Simulation summary

fluorite-type SnO2 in Fm-3m / HSE06 / volume 10.7 Å³/atom [measured: SnO2 (P42/mnm): volume = 11.92 Å³/atom (diffraction)]
NiPtAl2 in P4/mmm / PBEsol / volume 13.1 Å³/atom
Hf4SnPbAs6 in I-42m, biaxially strained by -0.8% in the (100) plane / PBEsol / volume 19.7 Å³/atom
Ca2SnF8 in C2/m / SevenNet-0 (machine-learned potential) / volume 14.5 Å³/atom
LiGeNO in Pmmn / r2SCAN / volume 8.7 Å³/atom
Ta6Nb in R-3 / HSEsol / volume 17.7 Å³/atom
Zr2TiAu in P4/mmm, biaxially strained by -1.6% in the (100) plane / HSE06 / volume 19.7 Å³/atom
L21 TiRu2Ge / MACE-MPA-0 (machine-learned potential) / volume 14.0 Å³/atom
MgHfSiO5 in Cc, at 8 GPa / PBEsol / volume 11.4 Å³/atom
WOBr3 in C2/m, [100] axis strained uniaxially by -1% / r2SCAN+rVV10 / volume 24.5 Å³/atom
Ir2AlGa in Fm-3m / HSEsol / volume 13.3 Å³/atom
YNiP2 in I-4m2 / LDA / volume 15.8 Å³/atom
SrLa2TiO6 in C2/m / r2SCAN / volume 14.5 Å³/atom
Ti5Al2 in C2/m, at 12 GPa / EAM (force field) (remark: doubtful: it relaxed to a cell whose proportions differ from the given one's by over 8%) / volume 15.7 Å³/atom
TaWN in P4/nmm / HSE06 / volume 12.3 Å³/atom
In2Ga5AlAs8 in P3m1 / r2SCAN / volume 24.2 Å³/atom